Calculated properties

ZnGaTiN3 (R3m)
functional: r²SCAN
mean atomic volume: 10.9 Å3/atom

K2FeCl5 (P4/mmm)
functional: r2SCAN+U
mean atomic volume: 29.0 Å3/atom

RuReCl6 (P-31m)
functional: r2SCAN+rVV10
mean atomic volume: 23.2 Å3/atom

sanguite (KCuCl3)
functional: r2SCAN+rVV10
mean atomic volume: 23.2 Å3/atom
experimental value: volume = 24.06 Å³/atom (diffraction)

CaRh4P2 (Cmmm)
functional: r2SCAN+rVV10
mean atomic volume: 15.0 Å3/atom

Li10Ti3Si2O15 (Cmc21)
functional: r²SCAN
mean atomic volume: 10.5 Å3/atom

AuInTe2 (I-42d)
functional: r2SCAN+rVV10
mean atomic volume: 32.8 Å3/atom

AgCuIBr (R3m)
functional: r2SCAN+rVV10
mean atomic volume: 25.5 Å3/atom

Li2SrAs2 (P21/m)
functional: HSEsol
mean atomic volume: 19.9 Å3/atom

GdBrCl (P3m1)
functional: r2SCAN+rVV10
mean atomic volume: 27.8 Å3/atom

Cs2Mn3Te4 (C222)
functional: r2SCAN+rVV10
mean atomic volume: 34.5 Å3/atom
experimental value: Cs2Mn3Te4 (Ibam): volume = 35.18 Å³/atom (108 K, diffraction)

Cu2MgSnSe4 (I-42m)
functional: r²SCAN
mean atomic volume: 24.0 Å3/atom